Computed values

Within r²SCAN+rVV10, Mo<sub>2</sub>S<sub>3</sub>Se [Pm, no. 6] is found to have a volume of 19.1 Å3/atom.
Within HSE06+D3(BJ), ReWS<sub>3</sub>Se [P3m1, no. 156] is found to have a volume of 17.0 Å3/atom.
Experiment gives AuCa3N (Pm-3m) a volume of 22.42 Å³/atom (diffraction). AuCa3N [Pm-3m] was studied in DFT (r2SCAN), where its volume equals 22.2 Å3/atom.
Within HISS, Ca2InGaN2 [P4mm] (at 3 GPa) is found to have a volume of 16.4 Å3/atom.
the potassium mercury telluride K<sub>2</sub>HgTe [Fm-3m, no. 225] was studied in hybrid DFT (HSE06), where its volume equals 36.8 Å3/atom.
the praseodymium gallium selenide PrGaSe<sub>2</sub> [Pm, no. 6] was studied in PET-OMat-S (machine-learned potential), where its volume equals 24.6 Å3/atom.
half-Heusler ZrNiGe [F-43m] (-1.5% biaxial strain in the (001) plane) was studied in DFT (r2SCAN), where its volume equals 16.4 Å3/atom.
Within r²SCAN+rVV10, Pb<sub>4</sub>SSe<sub>2</sub>Te [R3m, no. 160] (at 2 GPa) is found to have a volume of 28.4 Å3/atom.